Calculated properties

hexagonal BeSn2N2 in No. 194 was studied in r2SCAN+rVV10, where its net magnetization equals 0.00 μ_B/atom.

monoclinic W2SiO6 in No. 12 was studied in r2SCAN+rVV10, where its mass density equals 7.14 g/cm^3, its decomposition energy ΔE_d (compound minus competing phases) equals 72 meV/atom and its energy of cohesion equals 6.68 eV/atom.

orthorhombic BaTa3Zn5 in No. 51 was studied in r2SCAN, where its heat of formation equals -0.10 eV/atom.

triclinic Cu3Mo2O9 in No. 2 was studied in r2SCAN+U, where its largest local moment equals 0.71 μ_B, its net magnetization equals 0.00 T and its magnetic energy difference ΔE = E_other − E_FM (lowest-energy other order) equals -9 meV per magnetic atom. In experiments on Cu3Mo2O9 (monoclinic P2_1/m, P21/m), the ordered moment is 0.69 μB (for Cu, 1.6 K, neutron powder diffraction).

Within r2SCAN, monoclinic Sr2ZrSe4 in No. 14 is found to have a heat of formation of -1.96 eV/atom.

CoGa3O6 in P-6m2 was studied in r2SCAN+rVV10, where its shear modulus G equals 76 GPa and its E-modulus equals 204 GPa.

Within r2SCAN+rVV10, triclinic Ag4MnO3S in No. 1 is found to have an average volume per atom of 14.8 A^3/atom.

Within HSE06 fit to orders, Monte Carlo, cubic CoO in No. 225 (transition: Néel) is found to have a Néel point from a fit to magnetic orders with the HSE06 hybrid functional of 276 K. In the lab, it shows a Néel temperature of 293 K (rocksalt, bulk).